DFT results

HfGe2SSe5 (space group Cm, monoclinic) was studied in TASK, where its theoretical bandgap energy equals 0.75 eV.
ε-Fe2N-type tungsten semicarbide (-1% isotropic strain within the (11-20) plane) was studied in DFT-r2SCAN, where its a equals 5.208 Å, its lattice parameter c equals 4.701 Å, its mass density equals 16.97 g/cm3, its mean NN distance equals 2.095 Å, its minimum first-shell coordination distance d_min of C equals 2.087 Å and its longest C–neighbour distance in the first coordination sphere equals 2.123 Å. As measured, unstrained W2C (P-31m) has a = 5.19, c = 4.724 Å (neutron powder diffraction). As measured, unstrained W2C (phase not stated) has a density of 17.3 g/cm³.
Within MACE-MPA-0 (machine-learned potential), Mg4CuO5 (magnesium copper oxide) (space group I4/m, tetragonal) (remark: without LO-TO splitting) is found to have a maximum zone-center phonon frequency (no LO-TO splitting) of 475 1/cm.
Within AM05, the Co-Ir-Pt compound CoIrPt4 (space group Cmmm, orthorhombic) is found to have a N(E) within ~0.2 eV of E_F of 1.176 states/eV per atom, a spin polarisation near the Fermi level of -18.76 % and a largest local spin magnetic moment μ_spin of 1.887 Bohr magnetons.
the Co-Pt-Cu compound CoPt2Cu2 (space group P-3m1, trigonal) (uniaxial strain ε = +2.4% along [0001]) was studied in DFT (LDA), where its net magnetization equals 0.42 μB per atom.
the Ti-Mn-Ag compound Ti8Mn3Ag (space group P4/mmm, tetragonal) was studied in PET-OMat-S (machine-learned potential) (remark: without LO-TO splitting), where its maximum zone-center phonon frequency (no LO-TO splitting) equals 313 1/cm.
Within DFT-PBEsol, the Ta-Cu compound TaCu (space group P2_1/m, monoclinic) (remark: doubtful: it relaxed to a cell whose proportions differ from the given one's by over 8%) is found to have a N(E) within ~0.2 eV of E_F of 0.677 states/eV per atom, a mean Fermi speed of 3.669 10⁵ m/s, a G_VRH of 58.87 GPa, a Hill Young's modulus E_H of 160.3 GPa, a ν (Hill average) of 0.361 and a polycrystalline longitudinal sound velocity of 4.409 km s⁻¹.
Within DFT-r2SCAN, ZrV2C (space group Cmcm) (on the lattice of TaV2C) is found to have a mean NN distance of 2.230 Å and an average of the 15 shortest interatomic distances from the Zr site of 2.777 Å.